Calculated properties

Task: estimate the HSEsol result for BaF6Pb2 [P-6].
Answer: calculated direct band gap 5.50 eV and density 7.79 g cm⁻³

Task: estimate the r2SCAN+D4 result for HLuO2 [Pmn2_1].
Answer: calculated direct band gap 4.97 eV

Task: estimate the r2SCAN+rVV10 result for Br2Pd [R-3] (spin-unpolarized).
Answer: E_form -0.4 eV atom⁻¹
When Br2Pd (P21/c) is measured, the formation enthalpy is -104.2 kJ/mol, or -0.36 eV/atom (298 K).

Q: What does PBE give for geikielite (MgTiO3) [R-3]?
A: The average volume per atom is 11 Å3/atom.
In experiments on it, the volume is 10.26 Å³/atom (diffraction).

Q: What does HSEsol give for LiSbSr [Pnma]?
A: The average volume per atom is 27 Å3/atom.
As measured, it has a volume of 27.29 Å³/atom (diffraction).

Task: estimate the r2SCAN with independent particles and HSE06's gap, where absorption reaches 1 per μm result for Cu6S8TaV [F-43m] (gap: HSE06, wavelength: 589, thickness: 500) (remark: by direct transitions alone, 0.29 eV above the indirect gap).
Answer: threshold energy hν for an absorption coefficient of 1 per micron 2.51 eV

Task: estimate the r2SCAN+D4 result for BF6NS2 [Imm2].
Answer: average volume per atom 18 Å3/atom

Q: What does r²SCAN give for Co2GdLuO6 [Pmc2_1]?
A: The E_form is -2.6 eV atom⁻¹.

Q: What does r2SCAN+U+rVV10 fit to orders, mean field give for Cl2Mn [Pnnm]?
A: The MFA antiferromagnetic transition temperature T_N by energy-mapping analysis is 137 K.

Q: What does r2SCAN+D4 give for LiBrO4·3H2O [P6_3mc]?
A: The E_form is -0.8 eV atom⁻¹.

Task: estimate the r²SCAN result for LiN [P4/mmm].
Answer: density 1.64 g cm⁻³, energy relative to competing phases 44 meV atom⁻¹, E_coh per atom 3.51 eV atom⁻¹ and total DOS at the Fermi energy 0.19 per eV per atom

Task: estimate the r²SCAN result for As3OsPSi4 [P1].
Answer: density 5.60 g cm⁻³ and E_coh per atom 4.55 eV atom⁻¹